Ba2FeTaO6 in P4/mmm, -1.6% biaxial strain in the (001) plane by PET-OMat-S (machine-learned potential) (remark: not the ground state) => average volume per atom 13.6 Å³ per atom
Co₄WTa₅ in No. 123 by PET-OMat-S (machine-learned potential) => B0 203 GPa
MgS in No. 186 by GGA-PBEsol (remark: without LO-TO splitting) => highest phonon wavenumber at q = 0 (without LO–TO splitting) 394 cm⁻¹ [measured: MgS (Fm-3m): highest zone-centre phonon = 240 cm⁻¹ (infrared spectroscopy)]
MnIr8 in I4/mmm by GGA-PBEsol => elastic modulus C13 237.3 GPa, elastic modulus C33 587.5 GPa, elastic modulus C44 276.7 GPa, largest local spin magnetic moment μ_spin 2.125 Bohr magnetons, Poisson's ratio (Voigt–Reuss–Hill average) 0.232, longitudinal sound speed in the polycrystalline material 5.580 km/s
Ag₂V₃ in No. 139, lattice fixed to that of Ti₃Ag₂ by HISS => electronic DOS in a window of about ±0.2 eV centered on the Fermi energy 0.473 states/eV per atom
AlGeTaO₆ in No. 102 by DD-r2SCANH => calculated Eg^dir 4.492 eV
CH₂ClI in No. 33, (001) biaxial strain, ε∥ = +1%, ε⊥ = 0 by DFT-LDA => calculated Eg^dir 3.526 eV
BiN₂F₅ in No. 71, biaxially strained by -1.5% in the (100) plane by GW (G₀W₀@r2SCAN) => calculated bandgap energy 6.57 eV
CoAsS in No. 198 by r²SCAN => average volume per atom 14.3 Å³ per atom [measured: CoAsS (Pca21): volume = 14.49 Å³/atom (diffraction)]
AlCuRu₂ in No. 123 by vdW-DF-C09 => B0 234 GPa
Nb₂Ba₃O₈ in No. 166, lattice fixed to that of Sr₃Nb₂O₈ by GGA-PBEsol => reciprocal of the direction-averaged inverse hole effective mass 1.249 m_e
ZnBa₃N₂O in No. 123 by MS-B86bl => formation energy per atom -0.97 eV per atom
Ni₇Re in No. 225 by TM (remark: doubtful) => formation energy per atom 0.08 eV per atom
Co₂B in No. 194, lattice fixed to that of Pt₂B by r2SCAN+SOC => magnetic moment 0.93 μB per atom [measured: Co2B (I4/mcm): net moment = 0.54 μB/atom (at a low temperature, by magnetometry, on a single crystal)]
UNCl in P4/nmm, +3% uniaxial strain along [001] by LDA+U => largest local spin magnetic moment μ_spin 1.995 Bohr magnetons
Al₂Ti₅C₃ MAX phase by LAK => calculated bandgap energy 0.00 eV
CuCNSe in No. 186 by r²SCAN (remark: doubtful) => conduction-band effective mass 0.54 m_e
YbPt3B2 in P6/mmm by DFT-LDA (remark: doubtful: the average over energy may be far from the value at the Fermi level itself, and can even change the other way) => electronic DOS in a window of about ±0.2 eV centered on the Fermi energy 1.758 states/eV per atom
Co₃Ge₂S₂ in No. 166 by DFT-LDA => magnetic moment 0.06 μB per atom
Al₂GaTe₃ in No. 12 by SevenNet-0+D3(BJ) (machine-learned potential) => average volume per atom 29.9 Å³ per atom
ordered ZnSiAs₁.₅P₀.₅ in No. 5 by LC-ωPBE => calculated bandgap energy 5.94 eV
BaLa2Ir in R-3m, +0.5% biaxial strain in the (0001) plane by r²SCAN => calculated bandgap energy 0.00 eV
PbPt₅P in No. 123, biaxially strained by -2.4% in the (110) plane by r2SCAN+rVV10 => average volume per atom 15.8 Å³ per atom
Ni₇Pd in No. 187 by MACE-MPA-0 (machine-learned potential) (remark: without LO-TO splitting) => highest phonon wavenumber at q = 0 (without LO–TO splitting) 269 cm⁻¹